First-principles data

r2SCAN+D3(BJ) predicts that rhombohedral copper aluminum ditelluride (CuAlTe2) in R3m, no. 160 (+1.5% uniaxial strain along [1-100]) has a density of states within about 0.2 eV of the Fermi energy of 0.058 states/eV per atom. r²SCAN gives monoclinic Ca2Mg3Pd2 in C2/m, no. 12 (+2% biaxial strain in the (001) plane) a density of states within about 0.2 eV of the Fermi energy of 0.499 states/eV per atom, a total energy per atom referenced to zero strain of 4.093 meV per atom and an average in-plane normal stress (+ tensile, − compressive) of 1.324 GPa. LDA predicts that Ba2Ta2Se2OF2 in I4/mmm has a density of states within about 0.2 eV of the Fermi energy of 0.403 states/eV per atom. LDA predicts that tetragonal Hf2ZrAg in P4/mmm, no. 123 (on the lattice of Hf2NbAg) has a density of states within about 0.2 eV of the Fermi energy of 1.186 states/eV per atom and an avg. Fermi velocity v_F of 3.529 10⁵ m/s. r²SCAN predicts that orthorhombic TaNb2VN4 in Pmm2, no. 25 has a density of states within about 0.2 eV of the Fermi energy of 0.072 states/eV per atom. Measurements on MnCo2Ge (Fm-3m) at ambient pressure find an ordered moment of 3.25 μB (for Mn, XMCD). HSE predicts that MnCo2Ge in Fm-3m (at 7.5 GPa) has a density of states within about 0.2 eV of the Fermi energy of 0.311 states/eV per atom, a spin polarization near the Fermi level of 7.32 % and a largest on-site spin moment of 3.560 Bohr magnetons. SCAN gives tetragonal HfAgZn4 in P4/mmm, no. 123 a density of states within about 0.2 eV of the Fermi energy of 0.329 states/eV per atom. OFR2 predicts that SrRuSi3 in I4mm (on the lattice of SrRuGe3) has a density of states within about 0.2 eV of the Fermi energy of 0.577 states/eV per atom. LDA gives orthorhombic WPdPt in Cmcm, no. 63 (+2.4% biaxial strain in the (100) plane) a density of states within about 0.2 eV of the Fermi energy of 0.648 states/eV per atom. r2SCAN+SOC gives Ag3CuIn2 in Pm (+2.25% shear strain between [001] and [010]) a density of states within about 0.2 eV of the Fermi energy of 0.257 states/eV per atom, a total energy per atom referenced to zero strain of 1.060 meV per atom and a shear stress τ of 0.761 GPa. r2SCAN+SOC gives monoclinic Au2ZnSnSTe3 in Cm, no. 8 a density of states within about 0.2 eV of the Fermi energy of 0.078 states/eV per atom. r²SCAN gives monoclinic In3BN2P2 in Pm, no. 6 (on the lattice of Ga3BN2P2) a density of states within about 0.2 eV of the Fermi energy of 0.045 states/eV per atom. rSCAN gives cubic FeCo2Ga in Fm-3m, no. 225 (-0.75% uniaxial strain along [111]) a density of states within about 0.2 eV of the Fermi energy of 0.382 states/eV per atom, an avg. Fermi velocity v_F of 5.032 10⁵ m/s, a spin polarization near the Fermi level of -3.18 % and a largest on-site spin moment of 2.918 Bohr magnetons. WC gives cubic Ta3W in Pm-3n, no. 223 a density of states within about 0.2 eV of the Fermi energy of 1.183 states/eV per atom. HSE predicts that Sr2MgAl in R3m has a density of states within about 0.2 eV of the Fermi energy of 0.707 states/eV per atom and an avg. Fermi velocity v_F of 4.071 10⁵ m/s. LDA gives rhombohedral Zr2CO in R-3m, no. 166 (-1% uniaxial strain along [0001]) a density of states within about 0.2 eV of the Fermi energy of 0.296 states/eV per atom and an avg. Fermi velocity v_F of 6.764 10⁵ m/s. r²SCAN predicts that L10 TaIr has a density of states within about 0.2 eV of the Fermi energy of 0.705 states/eV per atom and an avg. Fermi velocity v_F of 6.581 10⁵ m/s. HSE gives hexagonal ZrV2B6 in P6/mmm, no. 191 a density of states within about 0.2 eV of the Fermi energy of 0.294 states/eV per atom. HSE predicts that CaLuS2 in P4/mmm has a density of states within about 0.2 eV of the Fermi energy of 0.234 states/eV per atom and an avg. Fermi velocity v_F of 9.588 10⁵ m/s. LDA gives HfNbVN3 in Cm a density of states within about 0.2 eV of the Fermi energy of 0.559 states/eV per atom. OFR2 gives tetragonal YMn2Ga2C in P4/mmm, no. 123 a density of states within about 0.2 eV of the Fermi energy of 0.534 states/eV per atom, a spin polarization near the Fermi level of 26.40 % and a largest on-site spin moment of 2.712 Bohr magnetons. AM05 gives cubic ScZrMn4 in F-43m, no. 216 a density of states within about 0.2 eV of the Fermi energy of 1.263 states/eV per atom, a spin polarization near the Fermi level of 40.37 % and a largest on-site spin moment of 0.513 Bohr magnetons. WC predicts that Mg6In2N in Fm-3m has a density of states within about 0.2 eV of the Fermi energy of 0.448 states/eV per atom. r2SCAN+SOC gives trigonal Cd4Bi in P-3m1, no. 164 a density of states within about 0.2 eV of the Fermi energy of 0.361 states/eV per atom.